r2SCAN+U+rVV10 run on NiMn2VO6 in P1 finished: volume = 9.9 Å³/atom
GGA-PBE run on LaYB8 in No. 65 finished: volume = 10.7 Å³/atom
r²SCAN run on Mg2Ru5Sn2Sb in No. 8 finished: volume = 15.7 Å³/atom
r2SCAN+rVV10 run on FeCl2 in No. 12 finished: volume = 21.1 Å³/atom; vs experimental value: FeCl2 (R-3m): volume = 21.91 Å³/atom (diffraction)
r²SCAN run on Hf(AsO4)Cl in No. 2 finished: volume = 16.9 Å³/atom
r²SCAN run on Sm2Zn6As7 in No. 156 finished: volume = 22.2 Å³/atom
r2SCAN+U run on CrVO3 in R32 finished: volume = 9.9 Å³/atom
r²SCAN run on HfTa2W2C5 in R-3m finished: volume = 11.0 Å³/atom
r2SCAN+rVV10 run on monoclinic BaBiO3 in No. 12 finished: volume = 16.4 Å³/atom; vs experimental value: volume = 16.51 Å³/atom (diffraction)
GGA-PBE run on V2NiP in No. 82 finished: volume = 12.3 Å³/atom
r²SCAN run on Hg3Te2F2 in No. 199 finished: volume = 25.8 Å³/atom
r²SCAN run on Ga2Si9O20 in I-4 finished: volume = 15.4 Å³/atom
r²SCAN run on CaMn2N2 in No. 115 finished: volume = 14.0 Å³/atom
GGA-PBE run on LaRhS3 in Pnma finished: volume = 19.6 Å³/atom
r²SCAN run on BeSiO3 in No. 20 finished: volume = 9.3 Å³/atom
r²SCAN run on Ce4Rh12Si in No. 229 finished: volume = 16.5 Å³/atom
HSE run on RbAuO in No. 139 finished: volume = 24.7 Å³/atom
GGA-PBE run on Na5Hg3 in C2/m finished: volume = 29.1 Å³/atom
GGA-PBE run on VFeB in No. 189 finished: volume = 9.5 Å³/atom
r²SCAN run on Mn2Ir in Pnma finished: volume = 14.1 Å³/atom
r²SCAN run on NiBe5B in No. 123 finished: volume = 8.1 Å³/atom
r²SCAN run on RbCu2F7 in P4/nbm finished: volume = 13.5 Å³/atom
r²SCAN run on Co2Ga2S5 in No. 5 finished: volume = 20.1 Å³/atom
GGA-PBE run on NaIn2CrF6 in No. 225 finished: volume = 15.7 Å³/atom
r2SCAN+rVV10 run on CsTaI6 in No. 163 finished: volume = 49.3 Å³/atom
r2SCAN+rVV10 run on K2PtI4Cl2 in No. 139 finished: volume = 33.6 Å³/atom
r²SCAN run on Li3Hg in P6/mmm finished: volume = 17.8 Å³/atom; vs experimental value: Li3Hg (Fm-3m): volume = 17.65 Å³/atom (diffraction)
GGA-PBE run on BaOsPdAs2 in No. 139 finished: volume = 22.1 Å³/atom
HSE run on BeSiN2 in P-4m2 finished: volume = 8.2 Å³/atom; vs experimental value: BeSiN2 (Pna21): volume = 8.36 Å³/atom (diffraction)
r²SCAN run on NbVO5 in No. 31 finished: volume = 13.1 Å³/atom
r2SCAN+U run on K8Ni2Mo3O16 in No. 5 finished: volume = 19.3 Å³/atom
r²SCAN run on MgNi2ZnSb2 in I-42d finished: volume = 17.6 Å³/atom